beta-brass (CuZn) in Pm-3m; PBE (remark: doubtful); average electron speed at the Fermi level: 13.54 10⁵ m/s
SbSeI in Pnma, under biaxial strain of +2.4% in the (100) plane; PBE+D3(BJ); computed band gap E_g: 1.24 eV; vs experiment: unstrained SbSeI (Pnma): band gap 1.7 eV (powder, diffuse reflectance)
Fe3Co2Pt in P-3m1; WC; density of states N(E) averaged over approximately E_F ± 0.2 eV: 1.060 states/eV per atom; spin polarisation near the Fermi level: -72.94 %; largest single-site spin moment (m_max): 2.779 Bohr magnetons
Co3NiTi2 in Amm2, cell parameters taken from Co3NiIn2; PBEsol; net spin moment: 0.34 μB/atom
Ni2PtPd in Pmmm; MACE-MPA-0 (machine-learned potential); ΔH_f: -0.04 eV/atom
PbMgSSe in Pmm2; PBE; mass density: 5.359 g/cm³; mean nearest-neighbor separation: 2.671 Å; a-axis lattice constant: 4.229 Å; unit cell dimension b: 5.652 Å; cell parameter along the c axis: 4.440 Å; Mg-site bond length averaged over the 6 nearest neighbours: 3.050 Å
LaPd5 in P6/mmm, under biaxial strain of -3% in the (0001) plane; r²SCAN; ε_zz (z normal to the (0001) plane): 2.437 %
HfV3O8 in Pmmm; PET-OMat-S (machine-learned potential) (remark: without LO-TO splitting); highest phonon wavenumber at q = 0 (without LO–TO splitting): 820 cm⁻¹
Sb2GaAs3 in P3m1; PBEsol; volume: 29.3 Å³/atom
Sn2RuTaO6 in Fm-3m; PBEsol; mass density: 8.192 g/cm³; mean nearest-neighbor separation: 2.145 Å; a-axis lattice constant: 7.932 Å; Ru-site bond length averaged over the 6 nearest neighbours: 1.987 Å
YInO3 in R32, on the lattice of YScO3; HSE06; computed band gap E_g: 4.38 eV; vs experiment: unstrained YInO3 (P63cm): band gap 3.8 eV (powder, diffuse reflectance edge)
CrPtO2 in C2/m, +1% biaxial strain in the (010) plane; PBEsol (remark: doubtful: the result may have an error that comes from the set-up or the analysis); largest single-site spin moment (m_max): 2.167 Bohr magnetons
LiCuCl2 in R-3m, P = 9 GPa; r²SCAN+D3(BJ); volume: 14.2 Å³/atom
Zn2SnGeO6 in R3; HSE06@PBE; computed band gap E_g: 3.22 eV
B2 RuGa in Pm-3m; SevenNet-l3i5 (machine-learned potential); arithmetic mean of the Voigt and Reuss shear moduli: 34.27 GPa; polycrystalline Young's modulus (Hill): 97.26 GPa; elastic stiffness coefficient c11: 265.9 GPa; elastic stiffness coefficient c12: 167.1 GPa; elastic stiffness coefficient c44: 26.72 GPa; ν (Hill average): 0.419
SnSiO4 in P21, +0.75% uniaxial strain along [001]; PBEsol (remark: doubtful); hole eff. mass (directional harmonic avg.): 5.162 m₀